Crystal  Symmetry  System  Functional  Remark  Result  measured
orthorhombic LuScTe2BrCl  Pmm2  -  HSE06+D3  -  calculated smallest valence-to-conduction band gap at the same k-point 1.722 eV  -
trigonal CaTlO6Br  P312  -  GAM  doubtful  orientationally averaged effective hole mass (harmonic average) 5.799 mₑ  -
tetragonal Sc3Zn2In  P4/mmm  -  DFT-PBEsol  -  single-crystal elastic constant C33 104.6 GPa; single-crystal elastic constant C44 71.70 GPa; intraband plasma frequency ωp (isotropic average) 3.060 eV; intraband plasma frequency ωp (E ∥ ab) 3.442 eV; bare c-axis plasma frequency ωp,c 2.098 eV; orientation-averaged ρλ product 16.48 10⁻¹⁶ Ω m²  -
InGaAsP  P-4m2  +0.75% uniaxial strain along [001]  DFT-HSE06  -  calculated band-gap energy 1.14 eV  -
Sr2AsI  R-3m  -  DFT-r2SCAN  -  mean clamped-ion dielectric constant 5.270; n_avg (long-wavelength limit, mean over directions) 2.296  -
scheelite-type CaMoO4  I41/a  +1.5% uniaxial strain along [110]  PET-OMAD-S (machine-learned potential)  -  strain energy 0.789 meV atom⁻¹; uniaxial stress σ (positive in tension) 1.326 GPa  -
MnGe  P213  at 15 GPa  CHGNet 0.3.0 (machine-learned potential)  -  mean atomic volume 11.9 Å³ per atom  -
rhombohedral Ca3Al2Te6  R3  -1% biaxial strain in the (0001) plane  PET-OMAD-S (machine-learned potential)  -  mean atomic volume 36.1 Å³ per atom  -
rhombohedral SbRuF6  R-3  -  PET-OMat-S (machine-learned potential)  -  mean atomic volume 16.2 Å³ per atom  -
rhombohedral Bi3GaSe6  R3m  -  HSE06+D3(BJ)  -  mean atomic volume 25.5 Å³ per atom  -
CsK2Br3  P-3m1  -  N12  -  orientationally averaged effective hole mass (harmonic average) 1.629 mₑ; GH 6.69 GPa; VRH Young's modulus 16.95 GPa; single-crystal elastic constant C11 19.98 GPa; single-crystal elastic constant C12 6.81 GPa  -
MgGeO3  P21/m  +2.4% biaxial strain in the (001) plane  r2SCAN+D3(BJ)  without LO-TO splitting  top zone-centre optical mode 846 cm⁻¹  unstrained MgGeO3 (R-3): highest zone-centre phonon = 719 cm⁻¹ (powder, 293 K, Raman spectroscopy)
trigonal InGa5P6  P31m  on the lattice of InGa5As6  DFT-HSE06  -  calculated band-gap energy 1.51 eV  -
trigonal SrMg5P4  P-3m1  -  r2SCAN+rVV10  -  electron band mass 0.46 mₑ  -
orthorhombic BaPtTlSn2  Imm2  -  MACE-MPA-0 (machine-learned potential)  -  bulk modulus B0 47 GPa  -
orthorhombic MgScTiCSn  Pmmm  +1.5% uniaxial strain along [010]  DFT-PBEsol  -  average DOS within approximately ±0.2 eV of the Fermi level 0.595 states/eV per atom; strain energy 2.107 meV atom⁻¹; uniaxial stress σ (positive in tension) 2.611 GPa  -
orthorhombic Cu2CdSnSe2S2  Fmm2  -  BLYP  -  bulk modulus B0 47 GPa  -
hexagonal HfPt6Si4  P-6m2  -  DFT-r2SCAN  -  lowest Γ-point phonon frequency excluding acoustic modes (imaginary reported as negative) 25.59 cm⁻¹  -
fluorite-type PtGa2  Fm-3m  -  rVV10  -  mean atomic volume 18.8 Å³ per atom  volume = 17.21 Å³/atom (diffraction)
orthorhombic Mg2HgZnTe2S2  Fmm2  -  DFT-PBEsol  -  mean atomic volume 26.9 Å³ per atom  -
tetragonal Rb2CdF2Br2  I4/mmm  -  DFT-HSE06  -  calculated band-gap energy 4.64 eV  -
tetragonal TaCu2  I4/mmm  -  LDA+SOC  doubtful: it includes the strain energy of another functional's geometry  ΔHf 0.11 eV atom⁻¹  -
cubic NbTa2  Fd-3m  -  DFT-PBEsol  -  mean atomic volume 18.4 Å³ per atom  -
B4 magnesium selenide  -  -1.5% biaxial strain in the (10-10) plane  PBEsol+D3(BJ)+SOC  without LO-TO splitting  top zone-centre optical mode 303 cm⁻¹  -